crystal & space group & case & observed & theory & remark & result \\
\hline
FeRu2Co3Ga6 & C2/m & - & - & SevenNet-l3i5 (machine-learned potential) & - & speed of sound (shear waves, polycrystal) 2.239 km s⁻¹; Debye temperature derived from elastic moduli 320.3 K \\
Mn$_2$C (manganese carbide) & Pnnm, orthorhombic & - & - & r2SCAN meta-GGA & without LO-TO splitting & ω$_{max}$(Γ) 677 cm-1 \\
LuScTe$_2$BrCl & Pmm2, orthorhombic & +3% (001) biaxial strain & - & rVV10 & - & frequency of the lowest Γ-point optical mode (negative values denote imaginary frequencies) 48.42 cm-1 \\
hexagonal FeGe & P6/mmm, hexagonal & -3% (10-10) biaxial strain & unstrained FeGe (P213): volume 12.89 Å³/atom (diffraction) & MACE-MPA-0 (machine-learned potential) & - & mean atomic volume 13.6 Å3/atom \\
CdIn$_2$SiAs$_4$ & I-42m, tetragonal & - & - & SG4 & doubtful: the gap is so narrow that the bands may be inverted & CBM effective mass 0.02 m₀ \\
AgErS$_2$ (silver erbium sulfide) & R-3m, rhombohedral & - & - & optB86b-vdW+U & - & highest spin magnetic moment among all atomic sites 2.897 μB \\
ZrMoN (zirconium molybdenum nitride) & P4/nmm, tetragonal & - & - & GGA-PBEsol & without LO-TO splitting & ω$_{max}$(Γ) 566 cm-1 \\
La$_3$P$_2$Se & C2/m, monoclinic & - & - & HSE06 hybrid DFT & - & mean atomic volume 27.7 Å3/atom \\
C & Fd-3m, cubic & +2.4% (110) biaxial strain & unstrained C (diamond, Fd-3m): smallest direct gap 7.2 eV (298 K) & r2SCAN meta-GGA & - & calculated smallest valence-to-conduction band gap at the same k-point 5.196 eV \\
CsBeAs (cesium beryllium arsenide) & P4/nmm, tetragonal & - & - & vdW-DF3-opt1 & - & bulk modulus B 24 GPa \\
intermetallic Hf$_3$Co$_4$Zn & R-3m, rhombohedral & - & - & MACE-MPA-0 (machine-learned potential) & - & bulk modulus B 162 GPa \\
Cu2ZnSnSeTe3 & Cm & +3% biaxial strain in the (001) plane, other dimensions held & - & GGA-PBEsol & - & near-Fermi-level density of states (DOS, window half-width ≈ 0.2 eV) 0.117 states/eV per atom; E(ε) − E(0) 16.80 meV atom⁻¹; half-trace of the in-plane stress tensor (compression negative) 3.139 GPa \\
intermetallic Pt$_2$Co$_3$ & R-3m, rhombohedral & - & - & GGA-PBEsol & without LO-TO splitting & ω$_{max}$(Γ) 294 cm-1 \\
intermetallic TaPt & Cmcm, orthorhombic & -1.5% (010) biaxial strain & - & r2SCAN meta-GGA & - & mean atomic volume 16.3 Å3/atom \\
Sr2TlGa3P4 & Cm & - & - & r2SCAN meta-GGA & doubtful: the gap is so narrow that the bands may be inverted & CBM effective mass 0.10 m₀ \\
intermetallic FePd$_2$Cu & P4/mmm, tetragonal & under uniaxial strain of +1.5% in the [001] direction, other dimensions fixed & - & PBEsol+DMFT & - & largest screened d-shell local moment in the paramagnetic phase 2.891 μB; largest instantaneous d-shell magnetic moment 3.012 μB \\
Cu$_2$InGaSe$_3$S & P1, triclinic & - & - & HSE06 hybrid DFT & - & volumetric mass density 5.324 g cm⁻³; average nearest-neighbor distance 2.379 Å; lattice parameter a 5.660 Å; unit-cell parameter b 5.672 Å; c lattice constant 6.900 Å; mean distance d$_{avg}$ of the 4 nearest atoms from the Ga site 2.401 Å \\
intermetallic NbPtGa & F-43m, cubic & -1% [001] uniaxial strain & - & DFT-LDA & - & mean atomic volume 17.5 Å3/atom \\
LiScIrSb (lithium scandium iridium antimonide) & F-43m, cubic & - & - & r2SCAN meta-GGA & - & CBM effective mass 1.42 m₀ \\
SrCaNCl & P-6m2, hexagonal & - & - & PET-MAD-S 1.6 (machine-learned potential) & - & mean atomic volume 21.1 Å3/atom \\
La$_2$Br$_4$ICl & Amm2, orthorhombic & pressurized to 2 GPa & - & PET-OMAD-S (machine-learned potential) & doubtful: it relaxed to a cell whose proportions differ from the given one's by over 8% & mean atomic volume 29.5 Å3/atom \\
Y6NiPdAg4 & C2/m & - & - & r2SCAN meta-GGA & - & mean atomic volume 22.6 Å3/atom \\
Ca$_2$GeI$_6$ & R-3m, rhombohedral & - & - & PET-OMAD-S+D3(BJ) (machine-learned potential) & without LO-TO splitting & ω$_{max}$(Γ) 244 cm-1 \\
HfThCl$_8$ (hafnium thorium chloride) & I-4m2, tetragonal & under biaxial strain of +1.5% in the (110) plane, other dimensions fixed & - & optB86b-vdW & - & calculated smallest valence-to-conduction band gap at the same k-point 3.351 eV \\